Crystal, Symmetry, Case, Theory, Remark, Result, measured
NaMgHBr2, Pmmm, at 0.5 GPa, DFT (PBEsol), -, distance from hydrogen to the furthest atom in its first coordination sphere 1.846 Å; ΔV/V0 -1.515 %, -
GeZr2O6, C222, -, vdW-DF-C09, doubtful, directionally averaged hole effective mass (harmonic mean) 3.485 m0, -
InAl5N6, P3m1, on the lattice of InGa5N6, DFT (PBEsol), -, directionally averaged hole effective mass (harmonic mean) 0.726 m0, -
HfS2, -, "sheet, +2.25% biaxial strain in its plane", hybrid DFT (HSE06), -, theoretical electronic band gap 2.3 eV, -
AgBPb, P63/mmc, -, PET-OMAD-S (machine-learned potential), -, ΔHf 1.1 eV/atom, -
BST50, Pm, +3% uniaxial strain along [100], revPBE, -, theoretical min. direct gap 2.482 eV, "BaSrTi2O6 (alloy, Pm-3m): smallest direct gap = 3.96 eV (film, optical transmittance)"
Ba2PCl, R-3m, "+3% biaxial strain in the (10-10) plane, other dimensions held", AM05, -, "energy difference ΔE with respect to the unstrained lattice 12.18 meV atom⁻¹; average in-plane normal stress (+ tensile, − compressive) 1.714 GPa", -
cubic lanthanum cobalt oxide, Pm-3m, -, AM05, doubtful, maximum local spin moment 1.375 μB, -
LuWAs3, R-3c, at 8 GPa, DFT (PBEsol), -, theoretical electronic band gap 0.0 eV, -
NiAgCu2, P2, -, MACE-MPA-0 (machine-learned potential), -, ΔHf 0.1 eV/atom, -
rock-salt SnSb, Fm-3m, -, vdW-DF-C09, -, average volume per atom 29 Å³/atom, volume = 28.79 Å³/atom (diffraction)
La2HgPbSi2, Imm2, -, rSCAN, doubtful: it includes the strain energy of another functional's geometry, ΔHf -0.5 eV/atom, -
Zr3CN2, P-3m1, +2% biaxial strain in the (0001) plane, DFT (PBEsol), -, strain perpendicular to the (0001) plane -1.300 %, -
InAlPSb, R3m, -, MACE-MPA-0+D3(BJ) (machine-learned potential), -, average volume per atom 27 Å³/atom, -
Pb2SnNbO6, P4/mmm, -, DFT (PBEsol), -, average volume per atom 14 Å³/atom, -
GaAlSb2, R3m, -0.75% uniaxial strain along [0001], DFT (PBEsol), -, energy difference ΔE with respect to the unstrained lattice 0.494 meV atom⁻¹; uniaxial tensile stress (negative in compression) -0.691 GPa, -
ordered Ga0.25Al0.75N, Cm, -, DFT (PBEsol), -, average volume per atom 11 Å³/atom, -
CuGaCl4, P2/m, -, PET-OMAD-S+D3(BJ) (machine-learned potential), -, lowest q = 0 optical phonon frequency ν_opt (minus sign if imaginary) -33.32 1/cm, -
MgCdCl2Br2, Cm, -, HSE06@PBE, -, theoretical min. direct gap 4.679 eV, -
CsCl-type RbBr, Pm-3m, +2.25% uniaxial strain along [110], DFT (PBE), -, me* 0.33 m0, -
ordered HfS0.25Se1.75, Cm, -, LAK, -, directionally averaged hole effective mass (harmonic mean) 0.330 m0, -
RuNi3Si8, Cmmm, -, DFT (PBEsol), -, calculated density 5.163 g/cc; average nearest-neighbor distance ⟨dNN⟩ 2.344 Å; a-axis length 7.739 Å; unit-cell parameter b 10.87 Å; unit cell dimension c 3.836 Å; avg. NN distance at the Ru site (8 neighbors) 2.392 Å, -
L12 PtFe3, Pm-3m, -, DFT (PBEsol), -, net magnetic moment μ 2.0 Bohr magnetons per atom, "saturation moment per atom = 2.24 μB (Cu3Au type, 0 K, ordered state)"
ordered In0.75Ga0.25P, Amm2, -0.75% biaxial strain in the (001) plane, HSE06@PBE, -, theoretical electronic band gap 1.3 eV, "In0.75Ga0.25P (P63mc): band gap = 1.6 eV (nanostructure, 10 K, photoluminescence assigned to band-to-band emission)"
SiC7, P-43m, +2.4% biaxial strain in the (001) plane, MEAM (force field), -, "energy difference ΔE with respect to the unstrained lattice 9.845 meV atom⁻¹; average in-plane normal stress (+ tensile, − compressive) 10.60 GPa", -
rock-salt MgS, Fm-3m, "+2% biaxial strain in the (001) plane, other dimensions held", PET-OMAD-S (machine-learned potential), -, "energy difference ΔE with respect to the unstrained lattice 7.121 meV atom⁻¹; average in-plane normal stress (+ tensile, − compressive) 3.127 GPa", -
NbCrCN, P3m1, +3% biaxial strain in the (11-20) plane, DFT (PBEsol), -, average volume per atom 10 Å³/atom, -
gallium(III) phosphide, Fm-3m, on the lattice of InP, DFT (PBE), -, theoretical electronic band gap 0.0 eV, "unstrained GaP (sphalerite, F-43m): band gap = 2.24 eV (298 K)"
Cs3AuTe, P63/mmc, at 4 GPa, r2SCAN+D3(BJ), -, theoretical min. direct gap 0.769 eV, -
Sc2FeAlO6, C2/m, -, DFT (PBEsol), -, calculated density 4.404 g/cc; average nearest-neighbor distance ⟨dNN⟩ 1.875 Å; a-axis length 5.529 Å; unit-cell parameter b 5.041 Å; unit cell dimension c 7.271 Å; angle between the a and c axes of the conventional cell 91.00 degrees, -
AlVGe2, R3m, -, PET-MAD-S 1.6 (machine-learned potential), -, lowest q = 0 optical phonon frequency ν_opt (minus sign if imaginary) 58.55 1/cm, -
AgCoO4, Amm2, -, SevenNet-0 (machine-learned potential), doubtful: it relaxed to a cell whose proportions differ from the given one's by over 8%, lowest q = 0 optical phonon frequency ν_opt (minus sign if imaginary) -84.04 1/cm, -